Simulation summary

DFT (PBE) predicts that Ga incorporated on the Si sublattice (site 2 of 3) in ordered Ge0.7Si0.3 (space group Cm) (1 out of 9) has a lattice constant a of 6.958 Å, a lattice constant b of 4.018 Å, a lattice constant c of 16.58 Å, a mean distance from the doped site to its 4 nearest neighbours of 2.467 Å and a change in volume per atom of 0.654 %.
DFT (PBEsol) gives Cu2InAlO4 (space group P-3m1) a lattice constant a of 3.063 Å and a lattice constant c of 11.52 Å.
DFT (r2SCAN) predicts that ZrAl3 (space group Fmmm) has a lattice constant a of 5.656 Å, a lattice constant b of 5.657 Å, a lattice constant c of 17.20 Å, a density of 4.155 g/cm³, a mean distance to the nearest neighbour of 2.830 Å and a mean distance from Zr to its 12 nearest neighbours of 2.902 Å. In the lab, ZrAl3 (tetragonal, I4/mmm) shows a density of 4.1 g/cm³.
DFT (PBE) predicts that AlCr4CuS8 (space group F-43m) has a lattice constant a of 9.963 Å. As measured, AlCr4CuS8 (F-43m) has a = 9.903 Å (cubic breathing pyrochlore (A-site ordered spinel), 25 K, powder XRD).